Computed values

When MoBe2 (Fd-3m) is calculated with DFT (r2SCAN), the ρ is 6.09 g/cc, the cohesive energy is 4.74 eV per atom and the N(E_F) is 0.157 per eV per atom. In the lab, MoBe2 (P63/mmc) shows a density of 6.058 g/cm³ (X-ray density).

We ran DFT (PBE) on rubidium iron chloride (RbFe2Cl7) (#4) and found that its ΔH_f is -1.10 eV per atom.

When Ta4AlC3 MAX phase is calculated with r²SCAN+rVV10, the ρ is 12.86 g/cc, the energy relative to competing phases is 4 meV per atom, the cohesive energy is 8.21 eV per atom and the N(E_F) is 0.35 per eV per atom. Measurements on Ta4AlC3 (P63/mmc) find a density of 13.2 g/cm³ (β, 413 MAX phase).

We ran r²SCAN+rVV10 on (Se8)(SI2)2 (P1) and found that its mean atomic volume is 32.5 A^3/atom.

We ran r²SCANh on lutetium hafnium oxide (Lu4Hf3O12) (#2) and found that its ΔH_f is -3.88 eV per atom.

We ran hybrid DFT (HSE06) on SrSiTeO6 (P312) and found that its net spin moment is 0.00 μB per atom.

When Ti3Pb intermetallic (#194) is calculated with DFT (r2SCAN), the mean atomic volume is 19.0 A^3/atom.

We ran r²SCAN+rVV10 on cesium indium tin sulfide (CsInSn2S6) (#162) and found that its theoretical band gap is 2.03 eV. When CsInSn2S6 (layered SnS2-derived, trigonal, R-3m) is measured, the band gap is 2.47 eV (powder, 300 K, UV-Vis diffuse reflectance).

When D019 VCo3 (P63/mmc) is calculated with DFT (r2SCAN), the net spin moment is 0.51 μB per atom.

When Mg3FeO4(OH) (#164) is calculated with r²SCAN+rVV10, the ρ is 3.61 g/cc, the energy relative to competing phases is 60 meV per atom and the cohesive energy is 5.06 eV per atom.

When Y2Fe3Pt intermetallic (#166) is calculated with DFT (PBE), the highest magnetic moment on any atom is 2.31 μB, the magnetization is 0.68 T, the absolute DOS spin polarization at E_F is 58 % and the energy of the lowest non-ferromagnetic order relative to the ferromagnetic state is 56 meV per magnetic atom.

We ran hybrid DFT (HSE06) on BeHF (P-4) and found that its theoretical band gap is 8.08 eV.